DFT results

Calculations on Ga3AlN4 in Pm, monoclinic with MACE-MPA-0 (machine-learned potential) yield a volume per atom of 11.4 Å3/atom.
Calculations on NbHfSiGe in Pmmm, orthorhombic (at 10 GPa) with AM05 yield a calculated band gap of 0.00 eV.
With PET-MAD-S 1.6 (machine-learned potential), we obtain for ScGaAl2N4 in P-42m (at 10 GPa) a volume per atom of 11.1 Å3/atom.
With PBE+D3(BJ), we obtain for ZnCd3S4 in Cm, monoclinic ([001] axis strained uniaxially by +1%) a calculated minimum vertical band gap of 1.425 eV.
Experiment gives Rb2KVF6 (Fm-3m) a = 8.855 Å and a density of 3.59 g/cm³ (elpasolite, powder). Calculations on elpasolite Rb2KVF6 with DFT (PBEsol) yield an a-axis lattice constant of 8.845 Å, a mass density of 3.600 g/cm3, a mean distance to the closest neighbouring atom of 2.231 Å, a shortest bond length from Rb to its first coordination sphere of 3.139 Å and a largest Rb–ligand distance in the first coordination shell of 3.139 Å.
With DFT (PBE), we obtain for SnGeSi14 in P-42m a volume per atom of 21.4 Å3/atom.
Experiment gives Mo0.5W0.5Se2 (monolayer, P63/mmc) an optical gap of 1.57 eV (monolayer, 300 K, photoluminescence). With GW (G₀W₀@PBE), we obtain for WMoSe4 in P-6m2, hexagonal (remark: doubtful) a calculated band gap of 1.01 eV.
In the lab, SnSe (Pnma) shows a band gap of 0.9 eV (approximate). With GW (G₀W₀@PBE), we obtain for alpha-SnSe (remark: doubtful) a calculated band gap of 0.78 eV.
With LAK, we obtain for MgNiFe4O8 in R3m (-1.6% biaxial strain in the (0001) plane) (remark: not the ground state) a highest spin magnetic moment among all atomic sites of 4.176 μ_B.
With DFT (PBEsol), we obtain for a nanosheet of Pt2SSe3 (remark: doubtful) an electron affinity (EA) of 4.56 eV.
With DFT (PBEsol), we obtain for K3TaNb2O9 in Cmmm, orthorhombic ([010] axis strained uniaxially by -0.5%) an effective mass of electrons of 0.38 m₀.
Calculations on Ba10InAl10Sn in Pmm2, orthorhombic with DFT (PBE) yield a mean density of states in a window of roughly ±0.4 eV centred on E_F of 0.539 states/eV per atom.
With MACE-MPA-0 (machine-learned potential), we obtain for MnFe6Pd in P4/mmm, tetragonal a ΔH_f of 0.07 eV per atom.
As measured, BaTiO3 (Pm-3m) has a band gap of 3.41 eV (thermal gap from high-temperature equilibrium conductivity (above 600 C), conductivity minimum vs PO2). With HSE06 hybrid DFT, we obtain for cubic perovskite BaTiO3 a calculated band gap of 3.06 eV.
With PET-OMat-S (machine-learned potential), we obtain for Hf2MoMnAl2 in Amm2 (+1% biaxial strain in the (010) plane) an E_strain of 2.487 meV atom⁻¹ and an avg. in-plane stress (+ = tension) of 2.385 GPa.
With PET-OMAD-S (machine-learned potential), we obtain for InScN2 in P3m1, trigonal (at 6 GPa) a volume per atom of 14.2 Å3/atom.
Calculations on Nb4TiN5 in I4/mmm, tetragonal (under biaxial strain of -0.5% in the (100) plane) with DFT (PBE) (remark: doubtful) yield a mean density of states in a window of roughly ±0.2 eV centred on E_F of 0.453 states/eV per atom.
With DFT (PBEsol), we obtain for Ca3SnNb2O9 in P-3m1, trigonal a ΔH_f of -2.59 eV per atom.
Experiment gives ZnTe (F-43m) a volume of 28.22 Å³/atom (diffraction). With bond-order (force field), we obtain for ZnTe in R3m a volume per atom of 27.4 Å3/atom.
Calculations on RuV2NbO8 in Cmmm, orthorhombic with revPBE yield a mean density of states in a window of roughly ±0.4 eV centred on E_F of 0.344 states/eV per atom, a DOS spin polarization near E_F of 27.71 % and a highest spin magnetic moment among all atomic sites of 0.612 μ_B.
In experiments on CuBr (F-43m), the density is 5.17 g/cm³ (zincblende) and a = 5.68 Å (cubic). Calculations on zincblende CuBr with DFT (PBEsol) yield a mass density of 5.455 g/cm3, a mean distance to the closest neighbouring atom of 2.421 Å, an a-axis lattice constant of 5.590 Å and a ⟨d_NN⟩ (Br site, 4-fold coordination) of 2.421 Å.
Calculations on Ti2Ag in I4/mmm, tetragonal (under biaxial strain of +1% in the (001) plane) with DFT (PBEsol) yield a volume per atom of 16.7 Å3/atom.
With PET-OMat-S (machine-learned potential), we obtain for SrCaMg4 in P6_3mc, hexagonal (-4.5% (0001) biaxial strain, out-of-plane dimension fixed) an E_strain of 28.31 meV atom⁻¹ and an avg. in-plane stress (+ = tension) of -3.869 GPa.
With DFT (PBEsol), we obtain for HfZr2GeO8 in P-4m2, tetragonal an effective mass of electrons of 0.34 m₀.
Calculations on LiGaO2 in P4/mmm, tetragonal with PBEsol+D3(BJ) (remark: without LO-TO splitting) yield a highest-frequency Γ mode without LO–TO splitting of 699 cm⁻¹.
Calculations on KLiSe2 in P6_3/mmc, hexagonal (same cell size and shape as KLiS2) with DFT (PBE) (remark: doubtful: so small a gap may close between the k-points) yield a calculated band gap of 0.03 eV.
Calculations on Co2C in Pnnm, orthorhombic (+3.6% (001) biaxial strain, out-of-plane dimension fixed) with DFT (PBE) yield a calculated band gap of 0.00 eV.
Calculations on Sc3InAlN5 in Imm2, orthorhombic (under biaxial strain of -1.5% in the (001) plane) with PET-OMat-S (machine-learned potential) yield a volume per atom of 11.0 Å3/atom.
With DFT (PBE), we obtain for YSc2AlN4 in P4/mmm, tetragonal (remark: doubtful: the gap is so narrow that the bands may be inverted) a m_h* (harmonic average over directions) of 0.351 m₀.
Calculations on a sheet of Sb4S3SeTe2 with HSE06 hybrid DFT yield a calculated band gap of 1.07 eV.
With MACE-MPA-0 (machine-learned potential), we obtain for MnFeCo3Ni3 in R-3m, rhombohedral (remark: without LO-TO splitting) a highest-frequency Γ mode without LO–TO splitting of 281 cm⁻¹.
Calculations on MoAl2 in I4_1/amd, tetragonal (at 6 GPa) with EAM (force field) (remark: doubtful: it relaxed to a cell whose proportions differ from the given one's by over 8%) yield a volume per atom of 16.0 Å3/atom.